Calculations on GeBiGaSe4 (I-4m2) (at 4 GPa) with DFT (r2SCAN) yield an average volume per atom of 23.3 Å3/atom.
With DFT (r2SCAN), we obtain for trigonal Si₂GeSn (P3m1) (+1% uniaxial strain parallel to [0001]) an average volume per atom of 24.3 Å3/atom.
With AM05, we obtain for hexagonal Cr₂SbTe (P6̄m2) (-1.2% (0001) biaxial strain) an average volume per atom of 19.5 Å3/atom.
With AM05, we obtain for monoclinic magnesium cadmium zinc oxide Mg₂CdZnO₄ (Pm) (+1.6% (001) biaxial strain) an average volume per atom of 13.2 Å3/atom.
With DFT (PBEsol), we obtain for orthorhombic SnGe₂HfO₈ (Cmm2) an average volume per atom of 10.8 Å3/atom.
Calculations on monoclinic yttrium hafnium titanium oxide Y₂HfTiO₇ (C2/m) (ordered C2/m structure with 0% unlike-atom pairs) with MACE-MPA-0 (machine-learned potential) yield an average volume per atom of 15.9 Å3/atom.
Calculations on tetragonal gadolinium osmium palladium boride GdOs₂Pd₂B₄ (P4₂) with PBE+U yield an average volume per atom of 13.1 Å3/atom.
With DFT (r2SCAN), we obtain for MgSiAs2O8 (Amm2) an average volume per atom of 11.2 Å3/atom.
Calculations on Ag2CdSiSe4 (I-4) with DFT (PBEsol) yield an average volume per atom of 25.0 Å3/atom.
Calculations on α-zirconium (P6₃/mmc) with ADP (force field) yield an average volume per atom of 23.1 Å3/atom. Measurements on it find a volume of 23.28 Å³/atom (diffraction).
Calculations on α-SnS (Pnma) (-0.5% uniaxial strain along [001]) with rev-vdW-DF2 yield an average volume per atom of 24.6 Å3/atom. When unstrained SnS (Pnma) is measured, the volume is 24.19 Å³/atom (diffraction).
With DFT (PBE), we obtain for hexagonal Ni-Mo compound Ni₂Mo (P6₃/mmc) an average volume per atom of 12.3 Å3/atom.
Calculations on rhombohedral gallium indium nitride Ga₅InN₆ (R3) with MACE-MPA-0+D3(BJ) (machine-learned potential) yield an average volume per atom of 12.0 Å3/atom.
Calculations on trigonal zirconium(IV) telluride (P3̄m1) with DFT-LDA yield an average volume per atom of 27.7 Å3/atom.
With r²SCAN+D3(BJ)-ATM, we obtain for B2 ZnAg (+2% uniaxial strain parallel to [111]) an average volume per atom of 15.5 Å3/atom. Experiment gives unstrained ZnAg (Pm-3m) a volume of 15.72 Å³/atom (diffraction).
With PBE+D3(BJ), we obtain for rhombohedral ReSSe (R3m) an average volume per atom of 17.8 Å3/atom.
With CHGNet 0.3.0 (machine-learned potential), we obtain for GdPtSb (F-43m) an average volume per atom of 24.6 Å3/atom.
With DFT (PBE), we obtain for tetragonal Fe-Co-Pt-Ni compound Fe₂Co₂PtNi (P4mm) (+2.4% (001) biaxial strain) an average volume per atom of 12.3 Å3/atom.
With DFT (PBE), we obtain for orthorhombic Sr-Zn-Bi compound Sr₂ZnBi₂ (Ibam) an average volume per atom of 34.4 Å3/atom.
Calculations on Pb2HfTiO6 (P4/mmm) with SevenNet-0+D3(BJ) (machine-learned potential) yield an average volume per atom of 13.3 Å3/atom.
With PET-OMAD-S+D3(BJ) (machine-learned potential), we obtain for HfSSe (P3m1) an average volume per atom of 21.4 Å3/atom.
With DFT (PBEsol), we obtain for Ti7NbN8 (C2/m) an average volume per atom of 9.4 Å3/atom.
With DFT-LDA, we obtain for monoclinic GST225 (Cm) an average volume per atom of 29.4 Å3/atom.
With MACE-MPA-0 (machine-learned potential), we obtain for tetragonal Fe-Co-Ni compound Fe₂CoNi (P4/mmm) (remark: doubtful: it relaxed to a cell whose proportions differ from the given one's by over 8%) an average volume per atom of 11.7 Å3/atom.